Computed values

Formula; Space group; Theory; Result; measured
BiSb2; #8; r²SCAN+rVV10; "mean Bader charge (Bi) 0.21 e; mean Bader charge (Sb) -0.11 e"; -
KAcCuO3; #12; r2SCAN meta-GGA; "energy above hull 9 meV/atom; cohesive energy 4.96 eV/atom; density 6.41 g/cm³; formation energy with spin-orbit coupling -2.159 eV/atom"; -
Ca3NiIn3Sn2; #189; r2SCAN meta-GGA; "quadrupole coupling size (Ni) 16.9 MHz; highest NQR line (Ni) 8.44 MHz; field gradient Vzz (In) -9.39 ×10²¹ V/m²; field gradient's asymmetry (In) 0.05; quadrupole coupling size (In) 175 MHz; highest NQR line (In) 29.2 MHz"; -
indium(I) tetraiodoindate(III) (InI2); #52; r²SCAN+rVV10; volume 42.2 Å³/atom; volume = 42.98 Å³/atom (diffraction)
C2H8N2O3; #33; r²SCAN+rVV10; "hole mass (along b) 36 m_e; hole mass (along a) 49 m_e"; -
Na2CeI6; #148; r²SCAN + SOC; "valence spin splitting 0.00 meV; valence spin splitting coefficient α 0.00 eV Å; conduction spin splitting 0.00 meV; conduction spin splitting coefficient α 0.00 eV Å"; -
SrRhZnSn2; #129; r2SCAN meta-GGA; energy of formation -0.56 eV/atom; -
VNi9Al2; P4/mmm; r2SCAN meta-GGA; "interband ε2 (0.5 eV) 41; interband ε2 (0.75 eV) 58; interband ε2 (1 eV) 65; interband ε2 (1.25 eV) 69; interband ε2 (1.5 eV) 56; interband ε2 (2 eV) 33"; -